Formula	Symmetry	System	measured	Functional	Result
AlIn$_{2}$Se$_{2}$S$_{2}$	C2/m	-	-	SG4	volume per atom 21 Å³/atom
YTi$_{2}$Ge$_{2}$	I4/mmm	-	-	HSE06	density of states N(E) averaged over approximately E$_{F}$ ± 0.2 eV 0.628 states/eV per atom
NiCu$_{2}$Sn$_{2}$	P$\bar{6}$m2	-	-	PBEsol	density of states N(E) averaged over approximately E$_{F}$ ± 0.2 eV 0.262 states/eV per atom
ZnSb$_{2}$S	R3m	-	-	r2SCAN+D3(BJ)	calculated E$_{gap}$ 0.7 eV
rock-salt zirconium mononitride	Fm$\bar{3}$m	-	shear modulus = 157 GPa (cubic rocksalt), Young's modulus = 510 GPa (fcc), C11 = 471 GPa (295 K, neutron scattering), C12 = 88 GPa (rock salt), C44 = 138 GPa (rock salt)	PET-OMAD-S (machine-learned potential)	Hill-averaged shear modulus G$_{H}$ 134.1 GPa; modulus of elasticity (Hill average) 339.1 GPa; elastic tensor component C$_{11}$ 530.4 GPa; elastic tensor component C$_{12}$ 94.75 GPa; elastic tensor component C$_{44}$ 95.86 GPa; maximum zone-centre vibrational frequency of the computational cell 501.6 cm^-1
Ti$_{2}$InS	R3m	-	-	PBEsol	formation energy per atom -0.9 eV/atom
KSr$_{3}$Zn$_{2}$	P4mm	-	-	HISS	density of states N(E) averaged over approximately E$_{F}$ ± 0.2 eV 0.835 states/eV per atom
Ca3N2	P-3m1	+2.4% biaxial strain in the (10-10) plane	-	SOGGA	energy relative to the unstrained structure 2.980 meV per atom; direction-averaged in-plane stress σ$_{ip}$ (positive for tension) 1.306 GPa